- Ga₂Te₅ in I4/m, under biaxial strain of -2.4% in the (001) plane: WC volume 29.4 Å³/atom
- AlP in P4₂/mnm: LDA volume 21.1 Å³/atom
- B₄N₂PAs in Pmm2: r2SCAN volume 9.1 Å³/atom
- TaCs₂OCl₅ in I4mm: PBEsol volume 29.3 Å³/atom
- Sr₆Te₂S₃Se in C2: PET-OMat-S (machine-learned potential) volume 31.8 Å³/atom
- FeInBaF₆ in P3m1: r2SCAN volume 15.0 Å³/atom
- LaRbS₂ in P3̄m1: PBEsol volume 30.1 Å³/atom; vs experiment: LaRbS2 (R-3m): volume 30.54 Å³/atom (293 K, diffraction)
- Tl₃La₃S₃TeSe₂ in Cm: r2SCAN+SOC volume 31.9 Å³/atom
- Ba₄PI₄Br in C2/m, under biaxial strain of -0.8% in the (100) plane: PET-OMat-S (machine-learned potential) volume 47.4 Å³/atom
- CuTa₂ in I4/mcm: r2SCAN volume 15.8 Å³/atom
- Ag₄LiF₅ in I4/m: r2SCAN+D3(BJ)-ATM volume 12.5 Å³/atom
- HgCu₂GeS₂Te₂ in C2, under biaxial strain of +1% in the (010) plane: r2SCAN volume 24.2 Å³/atom
- Al₂B₃N₄Sb in Imm2: r2SCAN volume 10.7 Å³/atom
- PtTe in R3̄m, under biaxial strain of -0.8% in the (0001) plane: HSE06+D3(BJ) volume 21.1 Å³/atom; vs experiment: unstrained PtTe (R-3m): volume 22.65 Å³/atom (diffraction)
- GaAgGeSe₄ in I4̄: PET-OMat-S (machine-learned potential) volume 26.4 Å³/atom
- WMoSSe3 in P3m1: r2SCAN+D3(BJ) volume 19.8 Å³/atom
- Ga₂CuAuTe₃Se in Cm: r2SCAN+SOC volume 27.2 Å³/atom
- Ag₂CaSe₂ in P3̄m1: vdW-DF-C09 volume 22.6 Å³/atom
- chalcopyrite SnMgAs₂: PBEsol volume 27.5 Å³/atom
- RbK2CuSe2 in I4/mmm: PET-MAD-S 1.6 (machine-learned potential) volume 37.3 Å³/atom
- Hg₃S₂Te in P6₃mc: PBEsol+D3(BJ) volume 28.0 Å³/atom
- Sc2Se3 in R-3m: r2SCAN+D3(BJ) volume 24.0 Å³/atom
- ZnHgCdMgTe₄ in Pm: MACE-MPA-0 (machine-learned potential) volume 34.5 Å³/atom
- SnCdAg₂Se₄ in I4̄2m, under biaxial strain of +1.5% in the (110) plane: PET-OMat-S (machine-learned potential) volume 29.4 Å³/atom